First-principles data

Task: estimate the GGA-PBEsol result for skutterudite iridium triantimonide.
Answer: volume 24.9 Å³ per atom
In the lab, it shows a volume of 24.73 Å³/atom (diffraction).

Q: What does GFN1-xTB (tight binding) give for orthorhombic BeCu2Br2Cl2 [No. 42]?
A: The bulk modulus B is 29 GPa.

Task: estimate the GGA-PBEsol result for rhombohedral MoPd4 [No. 166] (-1.5% biaxial strain in the (0001) plane).
Answer: mean density of states in a window of roughly ±0.2 eV centred on EF 1.266 states/eV per atom, energy relative to the unstrained structure 9.649 meV atom⁻¹ and average of the two in-plane principal stresses (tension taken as positive) -7.341 GPa

Task: estimate the GGA-PBEsol result for BiCuSeO [P4/nmm] (-0.75% biaxial strain in the (001) plane).
Answer: volume 16.8 Å³ per atom

Q: What does r2SCAN meta-GGA give for tetragonal Cs2TiIBr4Cl [No. 107]?
A: The average ε∞ is 3.639 and the mean long-wavelength refractive index is 1.908.

Task: estimate the PET-OMAD-S (machine-learned potential) result for cubic Mg2HgGe [No. 225] (remark: without LO-TO splitting).
Answer: highest-frequency Γ mode without LO–TO splitting 188 cm⁻¹

Q: What does r2SCAN+SOC give for Li2CdThTe4 [P2/m] (remark: doubtful: it includes the strain energy of another functional's geometry)?
A: The E_form is -1.07 eV per atom.

Q: What does DFT-LDA give for tetragonal ZrNbGe2Sb2 [No. 99] (-2% biaxial strain in the (001) plane)?
A: The volume is 18.8 Å³ per atom.